* Ca$_{4}$N$_{4}$SeS (C2): DFT-HSE06 (remark: doubtful) calculated E$_{gap}$ 0.2 eV
* Ag$_{3}$NO$_{3}$Se (R3c): DFT-PBEsol calculated E$_{gap}$ 0.6 eV
* Cd$_{4}$Se$_{2}$STe (Pm): TM calculated E$_{gap}$ 0.5 eV
* MgZnS$_{2}$ (Pna2$_{1}$), +1% (001) biaxial strain, out-of-plane dimension fixed: DFT-HSE06 calculated E$_{gap}$ 3.9 eV
* Al$_{2}$SSe$_{2}$ (Cc), biaxially strained by +2% in the (010) plane: DFT (LDA) calculated E$_{gap}$ 2.4 eV
* h-BN (P6$_{3}$/mmc): GW (G₀W₀@HSE06) calculated E$_{gap}$ 6.5 eV; vs measured: band gap = 6.0 eV (hexagonal (α-BN), approximate)
* SnBr$_{2}$I$_{2}$ (C2/c): r2SCAN+D3(BJ) calculated E$_{gap}$ 2.4 eV
* Rh$_{2}$CuAl (P4/mmm), using the Ni$_{2}$CuAl cell parameters: DFT-HSE06 calculated E$_{gap}$ 0.0 eV
* NbS$_{2}$IBr (P$\bar{1}$): HSE06+D3(BJ) calculated E$_{gap}$ 2.2 eV
* PtNiSi (P3m1), uniaxial strain ε = +3.6% along [1$\bar{1}$00]: DFT-PBEsol calculated E$_{gap}$ 0.0 eV; vs measured: unstrained PtNiSi (P-62m): band gap = 0 eV (metallic, no gap)
* Ga$_{2}$InAsSb$_{2}$ (Imm2), uniaxial strain ε = +3% along [001]: DFT-HSE06 calculated E$_{gap}$ 0.2 eV
* GeAs4STe6 (P-3m1): r2SCAN+SOC calculated E$_{gap}$ 0.2 eV
* BeCdSSe (R3m): DFT-HSE06 calculated E$_{gap}$ 2.1 eV
* SrCa$_{3}$O$_{4}$ (Pm$\bar{3}$m), +3% (001) biaxial strain, out-of-plane dimension fixed: PBEsol+D3(BJ) calculated E$_{gap}$ 3.1 eV
* TaCr$_{2}$ (Fd$\bar{3}$m), +2.25% (111) biaxial strain, out-of-plane dimension fixed: r2SCAN+SOC calculated E$_{gap}$ 0.0 eV
* BiPSe$_{3}$ (R3m), at 3 GPa: r2SCAN+D3(BJ) calculated E$_{gap}$ 0.5 eV
* GeSi$_{5}$ (I$\bar{4}$m2), uniaxial strain ε = -1% along [110]: HSE12s calculated E$_{gap}$ 0.9 eV
* half-Heusler TiPtGe: LAK calculated E$_{gap}$ 1.2 eV
* Ag$_{5}$H$_{3}$F$_{2}$ (C2/m): DFT-r2SCAN calculated E$_{gap}$ 0.0 eV
* MgC$_{2}$ (P4$_{2}$/mnm), biaxially strained by -0.5% in the (001) plane: DFT-PBEsol calculated E$_{gap}$ 2.3 eV
* Hg$_{4}$Se$_{3}$S (Amm2): HSEsol calculated E$_{gap}$ 0.0 eV
* MgZn$_{3}$S$_{4}$ (R3m): DFT-HSE06 calculated E$_{gap}$ 3.4 eV; vs measured: Zn0.75Mg0.25S (alloy, P63mc): band gap = 3.95 eV (film, 300 K, optical transmission)
* RbTlIn$_{2}$Cl$_{4}$ (P2/m), +3.6% (010) biaxial strain, out-of-plane dimension fixed: DFT (LDA) calculated E$_{gap}$ 1.8 eV
* K4SeTe (R-3m): WC calculated E$_{gap}$ 2.0 eV